Within r²SCAN, the nickel gallium germanide Ni2Ga2Ge (P-3m1) is found to have a G-modulus of 66.2 GPa, an E of 170 GPa, a Poisson's ratio ν of 0.29, a volumetric mass density of 7.99 g/cm3, a modulus of hydrostatic compression of 132 GPa and a universal anisotropy of 0.19. the cerium chromium boride CeCrB4 (Pbam) was studied in r²SCAN, where its G-modulus equals 196 GPa, its E equals 442 GPa, its Poisson's ratio ν equals 0.13, its volumetric mass density equals 6.35 g/cm3, its modulus of hydrostatic compression equals 197 GPa and its universal anisotropy equals 0.18. the scandium indium selenide Sc3In2Se6 (C2/m) was studied in r2SCAN+rVV10, where its average Bader volume of Sc equals 10.8 Å³, its average Bader volume of In equals 23.3 Å³ and its average Bader volume of Se equals 32.7 Å³. Within r2SCAN+rVV10, the barium strontium zirconium selenide BaSr3Zr4Se12 (Pm) is found to have a modulus of hydrostatic compression of 51.3 GPa. Ta4V2C3S3 (C2/c) was studied in r²SCAN, where its electric field gradient (EFG) Vzz at vanadium nuclei equals 0.64 ×10²¹ V/m², its V quadrupolar asymmetry parameter ηQ equals 0.13, its modulus of the vanadium nuclear quadrupole coupling e²Qq/h equals 0.809 MHz and its maximum vanadium nuclear quadrupole resonance (NQR) frequency equals 0.173 MHz. SrCeEuNbO6 (P-1) was studied in r2SCAN+U, where its mean net atomic charge of Sr from Bader analysis equals 1.61 e, its mean net atomic charge of Ce from Bader analysis equals 2.06 e, its mean net atomic charge of Eu from Bader analysis equals 1.65 e, its mean net atomic charge of Nb from Bader analysis equals 2.83 e and its mean net atomic charge of O from Bader analysis equals -1.36 e. Within r²SCAN, B2SeS2 (I4_1md) is found to have an energy above hull (E_hull) of 59 meV atom⁻¹, a cohesive energy Ec of 4.51 eV atom⁻¹ and a volumetric mass density of 3.44 g/cm3. the cesium copper americium bromide Cs2CuAmBr6 (Fm-3m) was studied in r2SCAN+rVV10, where its local magnetic moment on Cu equals -0.20 Bohr magnetons, its local magnetic moment on Am equals 6.06 Bohr magnetons and its local magnetic moment on Br equals -0.03 Bohr magnetons. Within r²SCAN, V12P7 (P-6) is found to have a L* value of 81, an a* value of 1, a CIELAB b* of 4 and a chroma in the CIE L*a*b* colour space of 5. Within r²SCAN, the yttrium gallium nitride Y7Ga3N2 (Cmmm) is found to have an average Bader volume of Y of 17.3 Å³, an average Bader volume of Ga of 37.2 Å³ and an average Bader volume of N of 15.0 Å³. the lanthanum iridium palladium phosphide La2IrPdP2 (P-6m2) was studied in r²SCAN, where its V/N equals 21.0 Å^3/atom. Rb2PtH4 (P42/mnm) was studied in r2SCAN with spin–orbit coupling, where its spin-orbit-induced spin splitting in the valence band equals 0.00 meV, its valence-band linear Rashba/Dresselhaus spin-splitting coefficient equals 0.00 eV Å, its spin-splitting energy ΔE (CB) equals 0.00 meV and its conduction-band spin-splitting constant α equals 0.00 eV Å. intermetallic HfRh5Ga4 (P4/mmm) was studied in r²SCAN, where its reflectivity for light of wavelength 450 nm equals 48 %, its reflectivity for light of wavelength 550 nm equals 49 %, its reflectivity for light of wavelength 633 nm equals 50 % and its reflectivity for light of wavelength 650 nm equals 51 %. Within r2SCAN+rVV10, zinc monoantimonide (ZnSb) (P2_1/c) is found to have a bulk modulus divided by modulus of rigidity of 1.63, a vl of 3.86 km/s, a transverse wave speed cT of 2.24 km/s, a mean sound speed of 2.49 km/s, a Debye temperature θD of 253 K and a minimum lattice contribution to the thermal conductivity of 0.54 W/(m K). In the lab, ZnSb (Pbca) shows a longitudinal speed of sound of 3.91 km/s (at room temperature, from ultrasonic elastic constants), a transverse speed of sound of 2.245 km/s (300 K, Hill average of the ultrasonic elastic constants of Balazyuk et al.) and a mean speed of sound of 2.462 km/s (polycrystal, 295 K, Debye average of ultrasonic speeds). In the lab, ZnSb (orthorhombic, Pbca) shows a Debye temperature of 225 K (80 K). Within HSE06, the strontium lanthanum chromium oxide SrLa2Cr2O7 (I4/mmm) is found to have a theoretical minimum direct band gap of 3.45 eV. Within r²SCAN, intermetallic Hf2Ru3Ga (P4/mmm) is found to have a partial DOS of Hf 5d states at EF per eV and Hf atom of 0.27, a partial DOS of Ru 4d states at EF per eV and Ru atom of 0.30, a partial DOS of Ga 4s states at EF per eV and Ga atom of 0.022 and a partial DOS of Ga 4p states at EF per eV and Ga atom of 0.21. Ag2CuTeS4 (I-4) was studied in r²SCAN, where its real part of the dielectric function at 633 nm equals 8.9 and its imaginary permittivity ε″ at 633 nm equals 15. Within r2SCAN+rVV10, Al(NO3)(SeO4)·7H2O (P-1) is found to have a V/N of 8.8 Å^3/atom. Y3NpS4 (R-3m) was studied in r²SCAN, where its V/N equals 21.4 Å^3/atom. Within r²SCAN, AuRhSe4 (C2/m) is found to have a real part of the dielectric function at 633 nm of 2.4 and an imaginary permittivity ε″ at 633 nm of 28. Within r²SCAN, the cesium potassium gold hydride CsK3Au2H6 (P-3m1) is found to have an energy separation ΔE to the next valence band of 0.00 eV. Na2PaU2Se6 (C2/m) was studied in r2SCAN+rVV10, where its net spin moment equals 0.64 μ_B/atom. Li2AgGeF8 (Cmmm) was studied in r²SCAN, where its mean net atomic charge of Li from Bader analysis equals 0.93 e, its mean net atomic charge of Ag from Bader analysis equals 1.28 e, its mean net atomic charge of Ge from Bader analysis equals 2.81 e and its mean net atomic charge of F from Bader analysis equals -0.74 e. Within r²SCAN, the lithium americium oxide LiAmO2 (Pnma) is found to have a Fermi-level density of states of 0.27 per eV per atom.